DFT results

Task: estimate the DFT (PBEsol) result for the (11-20) surface of BaSrMgPd (R3m) (11.4 Å film).
Answer: surface energy γ 0.5 J m⁻²

Task: estimate the mBEEF result for Pd substituting for Ni in Fe2Ir9Ni (P4/mmm) (1 in 4).
Answer: density of states within about 0.4 eV of the Fermi energy 1.080 states/eV per atom, spin polarization near the Fermi level 19.43 % and highest spin magnetic moment among all atomic sites 3.142 μ_B

Task: estimate the r2SCAN+rVV10 result for a neutral missing bromine atom (VBr) (site 3 of 3) in Sr4SbBr5 (#12) (30-atom cell).
Answer: M_tot per cell 1 μ_B and highest spin magnetic moment among all atomic sites 0.057 μ_B

Task: estimate the DFT (r2SCAN) result for L12 VCo3.
Answer: atomic volume 11 Å3/atom
When VCo3 (P6/mmm) is measured, the volume is 11.21 Å³/atom (diffraction).

Task: estimate the DFT (PBEsol) result for the KAsF6(010) surface (#12) (11.5 Å film).
Answer: electron affinity χ 4.0 eV

Task: estimate the r2SCAN+D3(BJ) result for the (001) surface of Ta2WGe3Si3 (C2) (19.8 Å film).
Answer: surface energy γ 2.4 J m⁻²

Q: What does hybrid DFT (HSE06) give for the KCrS2(10-10) surface (#164) (12.4 Å film)?
A: The electron affinity χ is 2.8 eV.

Q: What does DFT (r2SCAN) give for a neutral O vacancy (4-fold site) in BaFeS2O8 (P-3) (36-atom cell)?
A: The average outward displacement of the defect's nearest neighbors is -0.122 Å and the largest atomic shift in the host crystal is 0.148 Å.